DFT results

formula & symmetry & experiment & functional & V/N [Å³/atom] \\
\hline
tetragonal pentavanadium trisilicide & - & volume 13.21 Å³/atom (diffraction) & PBE & 13 \\
rock-salt lanthanum monosulfide & - & volume 24.24 Å³/atom (diffraction) & r2SCAN & 26 \\
B2 AgMg & - & volume 16.85 Å³/atom (diffraction) & r2SCAN+rVV10 & 18 \\
NaB$_{3}$O$_{5}$ (sodium triborate) & P2$_{1}$/c & volume 11.12 Å³/atom (diffraction) & SCAN & 11 \\